Simulation summary

## La3YO6 (R-3)
r²SCAN results
lattice thermal conductivity along the a axis at 300 K from the Boltzmann transport equation with r2SCAN: 7.62 W/m-K
lattice thermal conductivity along the b axis at 300 K (BTE, r2SCAN): 7.62 W/m-K
phonon thermal conductivity along the c axis at 300 K from r2SCAN Boltzmann transport calculations: 6.59 W/m-K
thermal-conductivity-weighted median phonon mean free path at 300 K from r2SCAN BTE calculations: 92.8 nm
direction-averaged phonon thermal conductivity of the isotopically pure crystal at 300 K from the Boltzmann transport equation with r2SCAN: 7.28 W/m-K
τ_4ph⁻¹/τ_tot⁻¹ for heat-carrying modes (r2SCAN-BTE, T = 300 K): 3.0 %

## Cu2CdSnSe3S (No. 8)
r²SCAN results
remark: without scattering by electrons
lattice thermal conductivity along the a axis at 300 K from the Boltzmann transport equation with r2SCAN: 5.38 W/m-K
lattice thermal conductivity along the b axis at 300 K (BTE, r2SCAN): 4.71 W/m-K
phonon thermal conductivity along the c axis at 300 K from r2SCAN Boltzmann transport calculations: 4.86 W/m-K
direction-averaged phonon thermal conductivity of the isotopically pure crystal at 300 K from the Boltzmann transport equation with r2SCAN: 4.89 W/m-K
largest principal value of the r2SCAN BTE lattice thermal conductivity tensor at 300 K: 5.39 W/m-K

## ThH2S (No. 59)
r²SCAN results
lattice thermal conductivity along the a axis at 300 K from the Boltzmann transport equation with r2SCAN: 19.58 W/m-K
lattice thermal conductivity along the b axis at 300 K (BTE, r2SCAN): 14.35 W/m-K
phonon thermal conductivity along the c axis at 300 K from r2SCAN Boltzmann transport calculations: 8.60 W/m-K
thermal-conductivity-weighted median phonon mean free path at 300 K from r2SCAN BTE calculations: 56.1 nm
direction-averaged phonon thermal conductivity of the isotopically pure crystal at 300 K from the Boltzmann transport equation with r2SCAN: 14.21 W/m-K
τ_4ph⁻¹/τ_tot⁻¹ for heat-carrying modes (r2SCAN-BTE, T = 300 K): 2.6 %

## GaAl3As4 (No. 186)
r²SCAN results
lattice thermal conductivity along the a axis at 300 K from the Boltzmann transport equation with r2SCAN: 41.12 W/m-K
lattice thermal conductivity along the b axis at 300 K (BTE, r2SCAN): 41.12 W/m-K
phonon thermal conductivity along the c axis at 300 K from r2SCAN Boltzmann transport calculations: 42.61 W/m-K
thermal-conductivity-weighted median phonon mean free path at 300 K from r2SCAN BTE calculations: 401.2 nm
direction-averaged phonon thermal conductivity of the isotopically pure crystal at 300 K from the Boltzmann transport equation with r2SCAN: 42.28 W/m-K
τ_4ph⁻¹/τ_tot⁻¹ for heat-carrying modes (r2SCAN-BTE, T = 300 K): 11.0 %

## Ru2TiGe (Fm-3m)
r²SCAN results
remark: without scattering by electrons
lattice thermal conductivity along the a axis at 300 K from the Boltzmann transport equation with r2SCAN: 26.34 W/m-K
lattice thermal conductivity along the b axis at 300 K (BTE, r2SCAN): 26.34 W/m-K
phonon thermal conductivity along the c axis at 300 K from r2SCAN Boltzmann transport calculations: 26.34 W/m-K
direction-averaged phonon thermal conductivity of the isotopically pure crystal at 300 K from the Boltzmann transport equation with r2SCAN: 33.58 W/m-K
largest principal value of the r2SCAN BTE lattice thermal conductivity tensor at 300 K: 26.34 W/m-K
measured: thermal conductivity 11.2 W/(m K) (polycrystal, 300 K, less the electrons' part, PPMS thermal transport)

## NaDyF4 (No. 62)
r²SCAN results
lattice thermal conductivity along the a axis at 300 K from the Boltzmann transport equation with r2SCAN: 1.89 W/m-K
lattice thermal conductivity along the b axis at 300 K (BTE, r2SCAN): 3.02 W/m-K
phonon thermal conductivity along the c axis at 300 K from r2SCAN Boltzmann transport calculations: 1.25 W/m-K
thermal-conductivity-weighted median phonon mean free path at 300 K from r2SCAN BTE calculations: 7.9 nm
direction-averaged phonon thermal conductivity of the isotopically pure crystal at 300 K from the Boltzmann transport equation with r2SCAN: 2.05 W/m-K
τ_4ph⁻¹/τ_tot⁻¹ for heat-carrying modes (r2SCAN-BTE, T = 300 K): 15.0 %

## Gd4Al4O11 (No. 6)
r²SCAN results
remark: without scattering by spins
lattice thermal conductivity along the a axis at 300 K from the Boltzmann transport equation with r2SCAN: 8.07 W/m-K
lattice thermal conductivity along the b axis at 300 K (BTE, r2SCAN): 7.00 W/m-K
phonon thermal conductivity along the c axis at 300 K from r2SCAN Boltzmann transport calculations: 6.60 W/m-K
direction-averaged phonon thermal conductivity of the isotopically pure crystal at 300 K from the Boltzmann transport equation with r2SCAN: 7.26 W/m-K
largest principal value of the r2SCAN BTE lattice thermal conductivity tensor at 300 K: 8.09 W/m-K

## ScAl7N8 (No. 8)
r²SCAN results
lattice thermal conductivity along the a axis at 300 K from the Boltzmann transport equation with r2SCAN: 98.10 W/m-K
lattice thermal conductivity along the b axis at 300 K (BTE, r2SCAN): 105.44 W/m-K
phonon thermal conductivity along the c axis at 300 K from r2SCAN Boltzmann transport calculations: 101.08 W/m-K
thermal-conductivity-weighted median phonon mean free path at 300 K from r2SCAN BTE calculations: 267.2 nm
direction-averaged phonon thermal conductivity of the isotopically pure crystal at 300 K from the Boltzmann transport equation with r2SCAN: 102.62 W/m-K
τ_4ph⁻¹/τ_tot⁻¹ for heat-carrying modes (r2SCAN-BTE, T = 300 K): 2.0 %

## Zn2TeS (No. 8)
r²SCAN results
lattice thermal conductivity along the a axis at 300 K from the Boltzmann transport equation with r2SCAN: 10.27 W/m-K
lattice thermal conductivity along the b axis at 300 K (BTE, r2SCAN): 12.24 W/m-K
phonon thermal conductivity along the c axis at 300 K from r2SCAN Boltzmann transport calculations: 10.40 W/m-K
thermal-conductivity-weighted median phonon mean free path at 300 K from r2SCAN BTE calculations: 165.5 nm
direction-averaged phonon thermal conductivity of the isotopically pure crystal at 300 K from the Boltzmann transport equation with r2SCAN: 11.42 W/m-K
τ_4ph⁻¹/τ_tot⁻¹ for heat-carrying modes (r2SCAN-BTE, T = 300 K): 15.1 %

## SrSnTeO6 (No. 149)
r²SCAN results
lattice thermal conductivity along the a axis at 300 K from the Boltzmann transport equation with r2SCAN: 9.95 W/m-K
lattice thermal conductivity along the b axis at 300 K (BTE, r2SCAN): 9.95 W/m-K
phonon thermal conductivity along the c axis at 300 K from r2SCAN Boltzmann transport calculations: 4.36 W/m-K
thermal-conductivity-weighted median phonon mean free path at 300 K from r2SCAN BTE calculations: 36.5 nm
direction-averaged phonon thermal conductivity of the isotopically pure crystal at 300 K from the Boltzmann transport equation with r2SCAN: 8.21 W/m-K
τ_4ph⁻¹/τ_tot⁻¹ for heat-carrying modes (r2SCAN-BTE, T = 300 K): 5.1 %

## BiScO3 (R3c)
r²SCAN results
lattice thermal conductivity along the a axis at 300 K from the Boltzmann transport equation with r2SCAN: 3.28 W/m-K
lattice thermal conductivity along the b axis at 300 K (BTE, r2SCAN): 3.28 W/m-K
phonon thermal conductivity along the c axis at 300 K from r2SCAN Boltzmann transport calculations: 3.50 W/m-K
thermal-conductivity-weighted median phonon mean free path at 300 K from r2SCAN BTE calculations: 37.6 nm
direction-averaged phonon thermal conductivity of the isotopically pure crystal at 300 K from the Boltzmann transport equation with r2SCAN: 3.36 W/m-K
τ_4ph⁻¹/τ_tot⁻¹ for heat-carrying modes (r2SCAN-BTE, T = 300 K): 18.6 %

## Cu2ZnSiSe3S (No. 8)
r²SCAN results
lattice thermal conductivity along the a axis at 300 K from the Boltzmann transport equation with r2SCAN: 5.29 W/m-K
lattice thermal conductivity along the b axis at 300 K (BTE, r2SCAN): 5.22 W/m-K
phonon thermal conductivity along the c axis at 300 K from r2SCAN Boltzmann transport calculations: 5.22 W/m-K
thermal-conductivity-weighted median phonon mean free path at 300 K from r2SCAN BTE calculations: 163.9 nm
direction-averaged phonon thermal conductivity of the isotopically pure crystal at 300 K from the Boltzmann transport equation with r2SCAN: 5.33 W/m-K
τ_4ph⁻¹/τ_tot⁻¹ for heat-carrying modes (r2SCAN-BTE, T = 300 K): 11.3 %

## Li6C3Cl2 (P21/c)
r²SCAN results
lattice thermal conductivity along the a axis at 300 K from the Boltzmann transport equation with r2SCAN: 1.97 W/m-K
lattice thermal conductivity along the b axis at 300 K (BTE, r2SCAN): 1.95 W/m-K
phonon thermal conductivity along the c axis at 300 K from r2SCAN Boltzmann transport calculations: 1.72 W/m-K
thermal-conductivity-weighted median phonon mean free path at 300 K from r2SCAN BTE calculations: 11.1 nm
direction-averaged phonon thermal conductivity of the isotopically pure crystal at 300 K from the Boltzmann transport equation with r2SCAN: 1.91 W/m-K
τ_4ph⁻¹/τ_tot⁻¹ for heat-carrying modes (r2SCAN-BTE, T = 300 K): 15.2 %

## Be3SiAs2Te2 (No. 122)
r²SCAN+rVV10 results
lattice thermal conductivity along the a axis at 300 K from the Boltzmann transport equation with r2SCAN: 27.23 W/m-K
lattice thermal conductivity along the b axis at 300 K (BTE, r2SCAN): 27.23 W/m-K
phonon thermal conductivity along the c axis at 300 K from r2SCAN Boltzmann transport calculations: 22.68 W/m-K
thermal-conductivity-weighted median phonon mean free path at 300 K from r2SCAN BTE calculations: 425.6 nm
direction-averaged phonon thermal conductivity of the isotopically pure crystal at 300 K from the Boltzmann transport equation with r2SCAN: 29.44 W/m-K
τ_4ph⁻¹/τ_tot⁻¹ for heat-carrying modes (r2SCAN-BTE, T = 300 K): 4.9 %

## CeCmO4 (No. 129)
r²SCAN results
remark: without scattering by electrons or spins
lattice thermal conductivity along the a axis at 300 K from the Boltzmann transport equation with r2SCAN: 10.79 W/m-K
lattice thermal conductivity along the b axis at 300 K (BTE, r2SCAN): 10.79 W/m-K
phonon thermal conductivity along the c axis at 300 K from r2SCAN Boltzmann transport calculations: 8.40 W/m-K
direction-averaged phonon thermal conductivity of the isotopically pure crystal at 300 K from the Boltzmann transport equation with r2SCAN: 10.00 W/m-K
largest principal value of the r2SCAN BTE lattice thermal conductivity tensor at 300 K: 10.79 W/m-K

## Ba3CeSe7 (No. 44)
r²SCAN+rVV10 results
lattice thermal conductivity along the a axis at 300 K from the Boltzmann transport equation with r2SCAN: 1.65 W/m-K
lattice thermal conductivity along the b axis at 300 K (BTE, r2SCAN): 1.30 W/m-K
phonon thermal conductivity along the c axis at 300 K from r2SCAN Boltzmann transport calculations: 1.13 W/m-K
thermal-conductivity-weighted median phonon mean free path at 300 K from r2SCAN BTE calculations: 20.8 nm
direction-averaged phonon thermal conductivity of the isotopically pure crystal at 300 K from the Boltzmann transport equation with r2SCAN: 1.37 W/m-K
τ_4ph⁻¹/τ_tot⁻¹ for heat-carrying modes (r2SCAN-BTE, T = 300 K): 7.7 %

## CoBO3 (No. 163)
r²SCAN results
lattice thermal conductivity along the a axis at 300 K from the Boltzmann transport equation with r2SCAN: 54.42 W/m-K
lattice thermal conductivity along the b axis at 300 K (BTE, r2SCAN): 54.42 W/m-K
phonon thermal conductivity along the c axis at 300 K from r2SCAN Boltzmann transport calculations: 46.72 W/m-K
thermal-conductivity-weighted median phonon mean free path at 300 K from r2SCAN BTE calculations: 108.6 nm
direction-averaged phonon thermal conductivity of the isotopically pure crystal at 300 K from the Boltzmann transport equation with r2SCAN: 52.18 W/m-K
τ_4ph⁻¹/τ_tot⁻¹ for heat-carrying modes (r2SCAN-BTE, T = 300 K): 1.8 %

## Al2BiSb (I-42d)
r²SCAN+rVV10 results
lattice thermal conductivity along the a axis at 300 K from the Boltzmann transport equation with r2SCAN: 19.00 W/m-K
lattice thermal conductivity along the b axis at 300 K (BTE, r2SCAN): 19.00 W/m-K
phonon thermal conductivity along the c axis at 300 K from r2SCAN Boltzmann transport calculations: 16.86 W/m-K
thermal-conductivity-weighted median phonon mean free path at 300 K from r2SCAN BTE calculations: 318.2 nm
direction-averaged phonon thermal conductivity of the isotopically pure crystal at 300 K from the Boltzmann transport equation with r2SCAN: 18.39 W/m-K
τ_4ph⁻¹/τ_tot⁻¹ for heat-carrying modes (r2SCAN-BTE, T = 300 K): 14.8 %

## Mg2ZnSe2S (No. 36)
r²SCAN results
lattice thermal conductivity along the a axis at 300 K from the Boltzmann transport equation with r2SCAN: 9.84 W/m-K
lattice thermal conductivity along the b axis at 300 K (BTE, r2SCAN): 10.83 W/m-K
phonon thermal conductivity along the c axis at 300 K from r2SCAN Boltzmann transport calculations: 11.17 W/m-K
thermal-conductivity-weighted median phonon mean free path at 300 K from r2SCAN BTE calculations: 143.5 nm
direction-averaged phonon thermal conductivity of the isotopically pure crystal at 300 K from the Boltzmann transport equation with r2SCAN: 11.03 W/m-K
τ_4ph⁻¹/τ_tot⁻¹ for heat-carrying modes (r2SCAN-BTE, T = 300 K): 10.8 %

## Al5O3N3 (No. 25)
r²SCAN results
lattice thermal conductivity along the a axis at 300 K from the Boltzmann transport equation with r2SCAN: 142.96 W/m-K
lattice thermal conductivity along the b axis at 300 K (BTE, r2SCAN): 36.08 W/m-K
phonon thermal conductivity along the c axis at 300 K from r2SCAN Boltzmann transport calculations: 64.33 W/m-K
thermal-conductivity-weighted median phonon mean free path at 300 K from r2SCAN BTE calculations: 120.6 nm
direction-averaged phonon thermal conductivity of the isotopically pure crystal at 300 K from the Boltzmann transport equation with r2SCAN: 81.36 W/m-K
τ_4ph⁻¹/τ_tot⁻¹ for heat-carrying modes (r2SCAN-BTE, T = 300 K): 5.1 %

## Cu3In2GaSe6 (No. 5)
r²SCAN results
lattice thermal conductivity along the a axis at 300 K from the Boltzmann transport equation with r2SCAN: 5.40 W/m-K
lattice thermal conductivity along the b axis at 300 K (BTE, r2SCAN): 5.76 W/m-K
phonon thermal conductivity along the c axis at 300 K from r2SCAN Boltzmann transport calculations: 5.63 W/m-K
thermal-conductivity-weighted median phonon mean free path at 300 K from r2SCAN BTE calculations: 221.2 nm
direction-averaged phonon thermal conductivity of the isotopically pure crystal at 300 K from the Boltzmann transport equation with r2SCAN: 5.62 W/m-K
τ_4ph⁻¹/τ_tot⁻¹ for heat-carrying modes (r2SCAN-BTE, T = 300 K): 16.0 %

## 27R-SiC (No. 160)
r²SCAN results
lattice thermal conductivity along the a axis at 300 K from the Boltzmann transport equation with r2SCAN: 398.86 W/m-K
lattice thermal conductivity along the b axis at 300 K (BTE, r2SCAN): 398.86 W/m-K
phonon thermal conductivity along the c axis at 300 K from r2SCAN Boltzmann transport calculations: 302.85 W/m-K
thermal-conductivity-weighted median phonon mean free path at 300 K from r2SCAN BTE calculations: 658.3 nm
direction-averaged phonon thermal conductivity of the isotopically pure crystal at 300 K from the Boltzmann transport equation with r2SCAN: 413.94 W/m-K
τ_4ph⁻¹/τ_tot⁻¹ for heat-carrying modes (r2SCAN-BTE, T = 300 K): 1.2 %
measured: SiC (4H, P63mc): thermal conductivity 471 W/(m K) (single crystal, in the basal plane, 300 K, semi-insulating), thermal conductivity 345 W/(m K) (single crystal, along c, 300 K, semi-insulating)

## CuFeSe2 (No. 111)
r²SCAN results
remark: without scattering by spins
lattice thermal conductivity along the a axis at 300 K from the Boltzmann transport equation with r2SCAN: 4.41 W/m-K
lattice thermal conductivity along the b axis at 300 K (BTE, r2SCAN): 4.41 W/m-K
phonon thermal conductivity along the c axis at 300 K from r2SCAN Boltzmann transport calculations: 6.31 W/m-K
direction-averaged phonon thermal conductivity of the isotopically pure crystal at 300 K from the Boltzmann transport equation with r2SCAN: 5.09 W/m-K
largest principal value of the r2SCAN BTE lattice thermal conductivity tensor at 300 K: 6.31 W/m-K

## MgCo2O4 (No. 91)
r²SCAN results
remark: without scattering by spins
lattice thermal conductivity along the a axis at 300 K from the Boltzmann transport equation with r2SCAN: 30.45 W/m-K
lattice thermal conductivity along the b axis at 300 K (BTE, r2SCAN): 30.45 W/m-K
phonon thermal conductivity along the c axis at 300 K from r2SCAN Boltzmann transport calculations: 32.07 W/m-K
direction-averaged phonon thermal conductivity of the isotopically pure crystal at 300 K from the Boltzmann transport equation with r2SCAN: 31.20 W/m-K
largest principal value of the r2SCAN BTE lattice thermal conductivity tensor at 300 K: 32.07 W/m-K